| Formula | Symmetry | System | Method | Remark | Result | experimental value |
|---|---|---|---|---|---|---|
| ordered Hf0.8Ti0.2Se2 | - | 2D slab | r²SCAN | - | ionization potential 5.6 eV | - |
| rhombohedral ordered In0.5Ga0.5AlS3 | R3 | - | MACE-MPA-0+D3(BJ) (machine-learned potential) | - | formation energy -0.9 eV/atom | - |
| trigonal ordered WS0.5Se0.5Te | P3m1 | - | LDA | - | hole mass (harmonic mean over directions) 0.832 m_e | - |
| 4H-ZnS | - | -2.25% biaxial strain in the (0001) plane | PBEsol | - | lowest optical phonon at the zone centre (negative if imaginary) 49.52 cm⁻¹ | - |
| tetragonal intermetallic FePd6Au | P4/mmm | - | MACE-MPA-0 (machine-learned potential) | - | lowest optical phonon at the zone centre (negative if imaginary) 87.20 cm⁻¹ | - |
| tetragonal CoNi2Si6 (cobalt nickel silicide) | I4/mmm | +1% biaxial strain in the (110) plane, other dimensions held | PBE | - | density of states within about 0.2 eV of the Fermi level 0.171 states/eV per atom; energy relative to the unstrained cell 2.603 meV/atom; mean in-plane stress, positive in tension 3.153 GPa | - |
| RuCoSi4 | R-3m | at 10 GPa | PBEsol | - | change in volume -4.694 % | - |
| monoclinic Al2GeSiO7 | Cm | - | PBEsol | - | volume 11 Å³/atom | - |
| Pb2ZrTiO6 | R3m | - | PBE | doubtful: it includes the strain energy of another functional's geometry | energy relative to the I4mm structure -0.49 meV/atom | - |
| MnBi2Te4 | R-3m | - | rev-vdW-DF2 | - | volume 32 Å³/atom | volume = 31.69 Å³/atom (diffraction) |
| Hf2N2S | P-3m1 | - | SevenNet-0 (machine-learned potential) | - | shear modulus (Hill average) 48.98 GPa; Young's modulus (Hill average) 133.3 GPa; elastic constant C11 255.8 GPa; elastic constant C12 144.2 GPa; elastic constant C13 106.1 GPa; elastic constant C33 226.9 GPa | - |
| monoclinic CoAs2 (cobalt arsenide) | P21/c | - | PBEsol | - | lattice constant a 5.854 Å; lattice constant b 5.809 Å; lattice constant c 5.912 Å; density 7.688 g/cm³; mean distance to the nearest neighbour 2.310 Å; β of the conventional cell 116.2 ° | a = 5.911, b = 5.868, c = 5.959 Å (powder, on the paper's own axes), density = 7.2 g/cm³ (monoclinic, 298 K) |
| LuVHg | I4mm | - | PET-OMat-S (machine-learned potential) | not the ground state | shear modulus (Hill average) 24.03 GPa; Young's modulus (Hill average) 64.97 GPa; elastic constant C11 87.45 GPa; elastic constant C12 58.94 GPa; elastic constant C13 69.30 GPa; elastic constant C33 90.90 GPa | - |
| SiGe | I-4m2 | - | LDA (VWN) | - | density of states within about 0.2 eV of the Fermi level 0.377 states/eV per atom; mean Fermi velocity 13.03 10⁵ m/s | - |
| cubic LiCrF3 (lithium chromium fluoride) | P213 | - | PBEsol | - | volume 11 Å³/atom | - |
| hexagonal intermetallic Ni3SnBi | P-6m2 | - | PBE | - | volume 17 Å³/atom | - |
| trigonal In2O3 (indium oxide) | P-3m1 | - | HSE06@PBE | - | calculated smallest direct gap 1.883 eV | In2O3 (cubic bixbyite, Ia-3): band gap = 2.9 eV |
| LuAgPF | R3m | - | PBE | - | formation energy -1.5 eV/atom | - |
| monoclinic ordered Mg0.2Cd0.8O | Cm | +2% uniaxial strain along [010] | PBEsol | - | longest distance from O to its first shell of neighbours 2.196 Å; mean transverse strain -0.825 % | - |
| cubic Mn3RhN (manganese rhodium nitride) | Pm-3m | at 6 GPa | LDA | - | lowest optical phonon at the zone centre (negative if imaginary) -122.0 cm⁻¹ | - |
| ferroelectric orthorhombic HfO2 | - | - | LDA | doubtful: it includes the strain energy of another functional's geometry | formation energy -3.9 eV/atom | HfO2 (phase not stated): formation enthalpy = -1147.7 kJ/mol |
| Ge7Si5 | Cm | - | HSE06@PBE | - | calculated band gap 1.1 eV | - |
| rhombohedral FeAsO3 | R3m | - | PBEsol | not the ground state | volume 13 Å³/atom | - |
| monoclinic ordered Sn0.5Si0.5O2 | P21/c | -1% uniaxial strain along [100] | HSE06@PBE | - | calculated band gap 4.0 eV | - |
| alpha-Sn | - | - | PBEsol | - | Poisson's ratio (Hill average) 0.279; Vickers hardness (empirical estimate) 3.280 GPa; longitudinal speed of sound in a polycrystal 3.543 km/s; transverse speed of sound in a polycrystal 1.962 km/s; elastic Debye temperature 199.0 K | Debye temperature = 210 K (gray, calorimetric, low-temperature limit); Sn (I41/amd): Vickers hardness = 5 kgf/mm², or 0.049 GPa (typical value), longitudinal speed of sound = 3300 m/s, or 3.3 km/s (293 K), transverse speed of sound = 1594 m/s, or 1.594 km/s (293 K); Sn (tetragonal, I41/amd): Poisson's ratio = 0.33 (298 K) |
| rhombohedral GeS | R3m | - | MACE-MPA-0 (machine-learned potential) | - | elastic constant C44 30.75 GPa; Poisson's ratio (Hill average) 0.306; longitudinal speed of sound in a polycrystal 4.191 km/s; transverse speed of sound in a polycrystal 2.215 km/s; elastic Debye temperature 267.1 K | - |
| monoclinic Cd2SeSO8 | Pm | +1% biaxial strain in the (001) plane | PBE | - | electron effective mass 0.40 m_e | - |
| tetragonal ordered Ga0.4Al0.6As | I-4m2 | -0.8% biaxial strain in the (001) plane | CHGNet 0.3.0 (machine-learned potential) | - | volume 24 Å³/atom | - |
| monoclinic intermetallic MnFe3Ni4 | P2/m | +0.75% biaxial strain in the (001) plane | PBEsol | - | lattice constant a 4.349 Å; lattice constant b 2.480 Å; lattice constant c 8.186 Å; density 8.719 g/cm³; mean distance to the nearest neighbour 2.466 Å; shortest distance from Mn to its first shell of neighbours 2.480 Å | - |
| rhombohedral PbBi2TiO6 (lead bismuth titanium oxide) | R32 | at 6 GPa | PBE | - | electron effective mass 3.21 m_e | - |
| CsCl-type YCu | - | at 4 GPa | SevenNet-0 (machine-learned potential) | - | volume 20 Å³/atom | - |
| phase III KNO3 | - | +2% uniaxial strain along [1-100] | PBE | - | volume 17 Å³/atom | unstrained KNO3 (R3m): volume = 15.92 Å³/atom (diffraction) |